crystal, space group, case, theory, remark, result, expt.
BiCa6SiN2, "Fm-3m, no. 225", -, DFT (PBEsol), -, average volume per atom 22 A^3/atom, -
Ta3SbSe10, "P4mm, no. 99", -, r2SCAN meta-GGA, doubtful: it includes the strain energy of another functional's geometry, E_f -0.2 eV per atom, -
Al2Ga3InN6, "Cm, no. 8", -1% biaxial strain parallel to (001), DFT (PBEsol), -, average volume per atom 12 A^3/atom, -
Co3MnLi4O8, "R-3m, no. 166", -3% biaxial strain parallel to (0001), PET-OMat-S (machine-learned potential), -, strain energy per atom 17.75 meV/atom; mean in-plane stress σ∥ (positive = tensile) -11.87 GPa, -
SbVSe4, -, "2D slab, -1.6% in-plane uniaxial strain perpendicular to the shortest lattice vector", DFT (PBEsol), -, a 3.569 angstrom; unit-cell edge length b 6.521 angstrom; average nearest-neighbour interatomic distance 2.513 angstrom; out-of-plane distance between the outermost atoms 3.088 angstrom; shortest Sb–X distance (X in the first shell) 2.701 angstrom; maximum first-shell Sb–neighbour separation r_max 2.723 angstrom, -
Al2GaBAs4, "Cm, no. 8", -, DFT (PBEsol), -, average volume per atom 20 A^3/atom, -
wurtzite MgTe, -, +1.5% biaxial strain parallel to (10-10), DFT (PBEsol), -, average volume per atom 34 A^3/atom, unstrained MgTe (P63mc): volume = 32.42 Å³/atom (diffraction)
CdZnS2, P3m1, +1% biaxial strain in the (0001) plane, DFT (PBEsol), doubtful, direction-averaged optical dielectric constant 6.242; directionally averaged long-wavelength refractive index 2.498, -
NbTaO5, "Pmn2_1, no. 31", -, DFT (PBE), -, average volume per atom 14 A^3/atom, -
AuSbSSe, "R3m, no. 160", -, MACE-MPA-0 (machine-learned potential), -, minimum optical phonon frequency ω_min at the Γ point (imaginary modes negative) 26.75 cm⁻¹, -
GaInPSb, "R3m, no. 160", +4.5% [0001]/[1-100] shear strain, DFT-LDA, -, electronic density of states near the Fermi level (within about 0.2 eV) 0.137 states/eV per atom; strain energy per atom 4.147 meV/atom; shear stress component 1.090 GPa, -
HgAc4LiGe2, "R-3m, no. 166", +3% axial strain in the [0001] direction, PET-MAD-S 1.6 (machine-learned potential), -, average volume per atom 31 A^3/atom, -